Compound & Symmetry & Case & Functional & Result & observed \\
\hline
HgCd$_2$BeTe$_4$ & P-4m2, No. 115 & carriers: holes & PBEsol, with HSE06's band energies & acoustic-phonon contribution to the hole resistivity, to the nearest 5% 5 %; hole density-of-states effective mass (HSE06 bands) 0.26 m₀ & - \\
molybdenum dioxide (MoO$_2$) & P31m, No. 157 & - & HSE06 & net magnetic moment μ 0.00 μ_B/atom & - \\
TiFeRuSi & F-43m, No. 216 & - & r2SCAN & K$_0$ 254 GPa & - \\
Cu$_2$AlGe$_2$Si$_2$BAs$_8$ & P-4, No. 81 & wavelength: 193 & HSE06 & index of refraction at λ = 193 nm (HSE06) 1.88; birefringence at 193 nm from the HSE06 band structure 0.105 & - \\
Lu2W2O9 & Cmce & - & r2SCANh & static relative permittivity 8.1 & - \\
Sr2AuSi3 & Fmmm & - & r2SCAN & V/N 23.6 Å³ per atom & - \\
BaZnSnP$_2$ & R-3m, No. 166 & temperature: 300 & Boltzmann equation in PET-MAD, on a structure that the potential relaxed and DFT didn't & MLIP-BTE ⟨κ$_{lat}$⟩ at room temperature 5.38 W m⁻¹ K⁻¹; average lattice thermal conductivity without isotope scattering at room temperature from the Boltzmann transport equation with a machine-learned interatomic potential 5.71 W m⁻¹ K⁻¹; MLIP-BTE average phonon linewidth normalized by frequency at room temperature 1.35 %; κ$_C$/(κ$_P$ + κ$_C$) at room temperature (phonon BTE, ML potential) 2.93 %; 4ph share of the total scattering rate of heat-carrying phonons at room temperature (phonon BTE with an ML potential) 15.2 %; MFP below which phonons contribute 50% of κ$_{lat}$ at room temperature (ML potential, BTE) 31.3 nm & - \\
V$_3$Co$_3$O & Fd-3m, No. 227 & - & r2SCAN & volumetric mass density 7.38 g/cm³; energy above the lowest-energy combination of other phases 124 meV per atom; energy of cohesion 5.05 eV/atom; DOS at the Fermi level 0.62 per eV per atom & - \\
(01-15) Mg$_2$B$_2$N surface & R-3m, No. 166 & - & r2SCAN & E$_{vac}$ − E$_F$ 3.88 eV & - \\
LiPt$_5$Cu$_2$Zn$_2$H$_2$ & P4/mmm, No. 123 & - & PBEsol & V/N 11.6 Å³ per atom & - \\
Ca$_2$HgAsP & Cmc2$_1$, No. 36 & temperature: 300 & Boltzmann equation in r2SCAN+rVV10 & BTE-calculated mean phonon thermal conductivity κ$_{ph}$ at room temperature using the r²SCAN functional 0.69 W m⁻¹ K⁻¹; lowest principal lattice thermal conductivity at room temperature from the phonon Boltzmann equation with r2SCAN force constants 0.50 W m⁻¹ K⁻¹; κ$_L$,max/κ$_L$,min at room temperature (r2SCAN, BTE) 1.71; mode-averaged phonon linewidth normalized by frequency at room temperature in r2SCAN with van der Waals corrections 7.0 %; coherence fraction κ$_C$/(κ$_P$ + κ$_C$) at room temperature in vdW-corrected r2SCAN 26 % & - \\
(01-12) ScTi$_2$B$_6$ surface & R-3m, No. 166 & - & r2SCAN & γ$_{surf}$ 3.26 J/m^2 & - \\
hexagonal gallium(II) sulfide & - & - & r2SCAN & ion-clamped dielectric constant (r²SCAN) 6.06 & electronic permittivity = 7.2 (in the basal plane, at 295 K, by far-infrared transmission, on a single crystal) \\
Rb3Ag2GaSeS3 & P21/c & - & r2SCAN+rVV10 & V/N 30.2 Å³ per atom & - \\
ZnGa2GeAs4 & I-42m & carriers: electrons & PBEsol, with HSE06's band energies & mobility of electrons along the most favourable axis, calculated with full matrix elements 17000 cm²/(V s); μ$_e$ ⊥ c (tetragonal, trigonal or hexagonal) 16000 cm²/(V s); mobility of electrons along the unique axis c of a uniaxial crystal 17000 cm²/(V s); product of the electron mobility and the 3/2 power of the relative DOS effective mass 250 cm²/(V s); τ$_m$ (electrons) 630 fs; thermopower magnitude at an electron density of 10¹⁸ cm⁻³ from the same model 130 μV/K & - \\
Y2BiThO4 & P4/mmm & - & r2SCAN & V/N 18.2 Å³ per atom & - \\
Ag$_2$BeGeS$_4$ & I-4, No. 82 & - & HSE06 & V/N 19.9 Å³ per atom & - \\
BiAlCl$_6$ & R3, No. 146 & - & Meep, on r2SCAN with the gap of HSE06 & 193 nm extinction ratio as a wire-grid polarizer 29.1 dB; wire-grid transmittance T at λ = 193 nm 29 % & - \\
Ca$_2$PtO$_4$ & Pbam, No. 55 & temperature: 300 & Boltzmann equation in PET-MAD, on a structure that the potential relaxed and DFT didn't & κ$_C$/(κ$_P$ + κ$_C$) at room temperature (phonon BTE, ML potential) 1.79 %; 4ph share of the total scattering rate of heat-carrying phonons at room temperature (phonon BTE with an ML potential) 6.7 %; MFP below which phonons contribute 50% of κ$_{lat}$ at room temperature (ML potential, BTE) 43.6 nm; BTE-calculated a-axis lattice thermal conductivity κ$_L$ at room temperature using a machine learning potential (MLP) 7.77 W m⁻¹ K⁻¹; lattice thermal conductivity κ$_b$ at room temperature from BTE calculations with an ML potential 11.27 W m⁻¹ K⁻¹; phonon thermal conductivity along the c axis at room temperature from the BTE with an ML potential 29.17 W m⁻¹ K⁻¹ & - \\
BeSi3As2 & I-4m2 & temperature: 300 & Boltzmann equation in r2SCAN & isotropic average of the lattice thermal conductivity at room temperature at the r2SCAN level 74.3 W m⁻¹ K⁻¹; lowest principal lattice thermal conductivity at room temperature from the phonon Boltzmann equation with r2SCAN force constants 51.83 W m⁻¹ K⁻¹; κ$_L$,max/κ$_L$,min at room temperature (r2SCAN, BTE) 1.65; average phonon broadening relative to mode frequency at room temperature from the BTE with the r2SCAN functional 0.29 %; Wigner coherence term as a fraction of the total lattice thermal conductivity at room temperature (r2SCAN, Boltzmann transport) 0.07 % & - \\
(010) TiAl$_9$ surface & Cmmm, No. 65 & - & r2SCAN & E$_{vac}$ − E$_F$ 4.44 eV & - \\
Cd$_4$SbP$_3$ & Pc, No. 7 & - & r2SCAN & modulus of rigidity 27 GPa; modulus of elasticity in tension 70 GPa & - \\
RbNaMo$_2$O$_4$ & P2/m, No. 10 & - & r2SCAN+U & K$_0$ 105 GPa & - \\
PZO (PbZrO$_3$) & Amm2, No. 38 & (122)-oriented surface & r2SCAN & γ$_{surf}$ 1.09 J/m^2 & - \\